Al2CdZn2Se6 (P1, No. 1)
functional: v2-sregTM
hole mass (harmonic mean over directions): 1.052 m_e

MgCaRb2Sb2 (P-4m2, No. 115)
functional: hybrid DFT (HSE06)
remark: doubtful
hole mass (harmonic mean over directions): 0.800 m_e

SbSeI (P63mc)
functional: rev-vdW-DF2
hole mass (harmonic mean over directions): 0.818 m_e
shear modulus (Hill average): 11.71 GPa
Young's modulus (Hill average): 29.77 GPa
elastic constant C11: 51.89 GPa
elastic constant C12: 20.79 GPa

Ca2CrSbO6 (C2/m)
functional: hybrid DFT (HSE06)
hole mass (harmonic mean over directions): 2.169 m_e
largest spin moment on one atom: 2.591 μB
experimental value: Ca2CrSbO6 (P21/c): ordered moment 2.564 μB (for Cr, 2 K, neutron powder diffraction)

Cd2Pb3S2Se3 (R3m, No. 160)
functional: DFT-PBEsol
hole mass (harmonic mean over directions): 0.424 m_e

Ga3In3Sc2N8 (P3m1, No. 156)
functional: LMBJ
hole mass (harmonic mean over directions): 0.692 m_e

ScSb3SeTe5 (R3m, No. 160)
functional: rVV10
remark: doubtful: the gap is so narrow that the bands may be inverted
hole mass (harmonic mean over directions): 0.210 m_e

AlGa3B3N7 (R3m, No. 160)
functional: TASK
hole mass (harmonic mean over directions): 0.677 m_e

AuRb3Br2 (I4/mmm, No. 139)
functional: DFT (r2SCAN)
hole mass (harmonic mean over directions): 1.332 m_e

Zn3Cd4S7 (R3m, No. 160)
functional: DFT (r2SCAN)
hole mass (harmonic mean over directions): 0.485 m_e

YLa5O9 (P31m, No. 157)
functional: r²SCAN+D3(BJ)
hole mass (harmonic mean over directions): 2.421 m_e

Sn2Mg3Se5 (R-3m, No. 166)
functional: DFT (r2SCAN)
hole mass (harmonic mean over directions): 0.320 m_e

Mn2Cd3SeTe4 (I-4m2, No. 119)
functional: PBEsol+U
remark: not the ground state
hole mass (harmonic mean over directions): 0.156 m_e
largest spin moment on one atom: 4.594 μB

SrSiTeO6 (P-6c2)
functional: mBEEF
hole mass (harmonic mean over directions): 2.771 m_e

BeSrSbH (P3m1, No. 156)
functional: DFT (LDA)
hole mass (harmonic mean over directions): 1.390 m_e

Be2CdSe3 (Cc)
functional: OFR2
hole mass (harmonic mean over directions): 0.446 m_e

TlRb2NaF6 (R-3, No. 148)
functional: r²SCAN+rVV10
remark: doubtful
hole mass (harmonic mean over directions): 7.108 m_e

Th2HfO3I6 (Cm, No. 8)
functional: r²SCAN+D3(BJ)
hole mass (harmonic mean over directions): 0.481 m_e
highest zone-centre vibration of the computed cell: 488.7 cm⁻¹
energy of mixing from ThOI2 and HfOI2 in the R3m structure: 14.16 meV/atom

CdBe2Se2Te (Cmc21, No. 36)
functional: r²SCAN+D4
hole mass (harmonic mean over directions): 0.343 m_e

AlInCu2Se4 (I-42m, No. 121)
functional: TASK
hole mass (harmonic mean over directions): 0.380 m_e

HgCd2MgS4 (Pm, No. 6)
functional: DFT-PBEsol
hole mass (harmonic mean over directions): 0.355 m_e
shear modulus (Hill average): 16.86 GPa
Young's modulus (Hill average): 46.22 GPa
Poisson's ratio (Hill average): 0.371
longitudinal speed of sound in a polycrystal: 4.080 km/s

AuCs2I (Fm-3m, No. 225)
functional: DFT (r2SCAN)
hole mass (harmonic mean over directions): 1.177 m_e

InSiP (R3m, No. 160)
functional: DFT (r2SCAN)
hole mass (harmonic mean over directions): 0.240 m_e

CaZrO3 (calcium zirconium oxide) (R3c, No. 161)
functional: DFT (LDA)
remark: doubtful
hole mass (harmonic mean over directions): 1.938 m_e